Formula	Space group	System	Method	Remark	Result	experiment
stannite CdCu$_2$SiTe$_4$	-	Sc on the Cu site, 1 in 8	GGA-PBEsol	doubtful: the moment doesn't fit the electron count, so bands are partly filled on this k-mesh	theoretical max. energy gap near E$_F$ 0.304 eV; theoretical HOMO-LUMO energy gap ΔE$_{HL}$ 0.000 eV	-
Th2S3-type titanium(III) oxide	-	-	evGW0@r2SCAN	-	theoretical max. energy gap near E$_F$ 0.651 eV; theoretical HOMO-LUMO energy gap ΔE$_{HL}$ 0.651 eV	Ti2O3 (corundum, R-3c): band gap 0.2 eV (optical conductivity)
Bi$_2$Cs$_2$MgSr	No. 115	neutral Sr on the Cs site, 24-atom cell	r2SCAN+D4	doubtful	theoretical max. energy gap near E$_F$ 0.694 eV	-
In2GaAl3Sb6	Pmm2	neutral Sb-on-Al antisite (site 1 of 2), 48-atom cell	HSE	-	theoretical max. energy gap near E$_F$ 0.478 eV; theoretical HOMO-LUMO energy gap ΔE$_{HL}$ 0.478 eV	-
O$_{11}$SrTa$_4$	No. 182	-	HISS	-	theoretical max. energy gap near E$_F$ 5.947 eV; theoretical HOMO-LUMO energy gap ΔE$_{HL}$ 5.947 eV	-
Al$_2$N$_4$SnZn	No. 6	neutral Sn vacancy, 32-atom cell	DD-RSH-CAM	doubtful: the run may have ended in a false, metastable or unconverged electronic or spin state	theoretical max. energy gap near E$_F$ 0.593 eV; theoretical HOMO-LUMO energy gap ΔE$_{HL}$ 0.000 eV	-
Al$_2$As$_2$GaSb	No. 44	-	HSE	-	theoretical max. energy gap near E$_F$ 1.638 eV; theoretical HOMO-LUMO energy gap ΔE$_{HL}$ 1.638 eV	-
HfS$_4$Se$_4$Sn$_3$	No. 156	neutral Sn vacancy (site 2 of 3), 36-atom cell	HSE06+D3(BJ)	-	theoretical max. energy gap near E$_F$ 1.313 eV; theoretical HOMO-LUMO energy gap ΔE$_{HL}$ 1.313 eV	-
BiNa$_2$SbTe$_4$	No. 10	Ti on the Sb site, 1 in 4	DD-RSH-CAM	doubtful: the step to a band edge, which was taken from another method's bands, may not hold here	theoretical max. energy gap near E$_F$ 1.515 eV; theoretical HOMO-LUMO energy gap ΔE$_{HL}$ 1.515 eV	-
half-Heusler YPdBi	F-43m	-	HSE	-	theoretical max. energy gap near E$_F$ 0.334 eV; theoretical HOMO-LUMO energy gap ΔE$_{HL}$ 0.334 eV	band gap 0.1 eV (4.6 K, scanning tunnelling spectroscopy)
Y2C3N6	C2/m	Lu substituting for Y, 1 in 8	r2SCAN+SOC	-	theoretical max. energy gap near E$_F$ 2.779 eV; theoretical HOMO-LUMO energy gap ΔE$_{HL}$ 2.779 eV	-
O$_5$SbV	No. 15	Sn on the Sb site, 1 in 4	EV93	-	theoretical max. energy gap near E$_F$ 2.195 eV; theoretical HOMO-LUMO energy gap ΔE$_{HL}$ 0.000 eV	-
Ga3AlSb4	Pm	neutral Sb vacancy (site 4 of 4), 32-atom cell	TM	-	theoretical max. energy gap near E$_F$ 0.311 eV; theoretical HOMO-LUMO energy gap ΔE$_{HL}$ 0.000 eV	-
Ba$_2$O$_6$SnTi	No. 225	neutral Sn on the Ti site, 40-atom cell	HSE03	-	theoretical max. energy gap near E$_F$ 3.784 eV; theoretical HOMO-LUMO energy gap ΔE$_{HL}$ 3.784 eV	-
vysotskite (palladium sulfide)	-	Cd on the Pd site (site 2 of 3), 1 in 16	HSE	-	theoretical max. energy gap near E$_F$ 0.850 eV; theoretical HOMO-LUMO energy gap ΔE$_{HL}$ 0.850 eV	PdS (P42/m): band gap 1.6 eV (approximate, n-type)
VSe	Cmcm	-	DFT-LDA	-	theoretical max. energy gap near E$_F$ 0.207 eV; theoretical HOMO-LUMO energy gap ΔE$_{HL}$ 0.207 eV	-
NaLa2TaO6	R3	-	B3PW91	-	theoretical max. energy gap near E$_F$ 6.141 eV; theoretical HOMO-LUMO energy gap ΔE$_{HL}$ 6.141 eV	-
Cd5ZnS2Te4	P1	-	HSE	-	theoretical max. energy gap near E$_F$ 1.350 eV; theoretical HOMO-LUMO energy gap ΔE$_{HL}$ 1.350 eV	-
LaGaOSe2	Pca21	neutral Li interstitial, 40-atom cell	HSE	doubtful: a missing or small moment may come from starting with too little spin, or none	theoretical max. energy gap near E$_F$ 1.692 eV; theoretical HOMO-LUMO energy gap ΔE$_{HL}$ 0.000 eV	-
fluorite calcium fluoride	-	-	PBEsol0	-	theoretical max. energy gap near E$_F$ 10.20 eV; theoretical HOMO-LUMO energy gap ΔE$_{HL}$ 10.20 eV	band gap 12.2 eV
CaZrF$_6$ (calcium hexafluorozirconate)	No. 67	-	HSE	-	theoretical max. energy gap near E$_F$ 8.646 eV; theoretical HOMO-LUMO energy gap ΔE$_{HL}$ 8.646 eV	-
Ga7CoN8	P4/mmm	far pair	B3PW91	doubtful: a hybrid seldom loses a moment, so this one has probably kept a false state from its start	theoretical max. energy gap near E$_F$ 1.170 eV; theoretical HOMO-LUMO energy gap ΔE$_{HL}$ 1.170 eV; cell spin magnetic moment 0.000 μB; maximum atom-resolved spin moment 0.004 μB	-
InGa7P5As3	Pm	C substituting for P (site 1 of 5), 1 in 10	optB88-vdW	-	theoretical max. energy gap near E$_F$ 0.565 eV; theoretical HOMO-LUMO energy gap ΔE$_{HL}$ 0.000 eV	-
Al2O3	Pbcn	Pd substituting for Al, 1 in 16	GGA-PBEsol	doubtful	theoretical max. energy gap near E$_F$ 2.335 eV	undoped Al2O3 (phase not stated): band gap 8.7 eV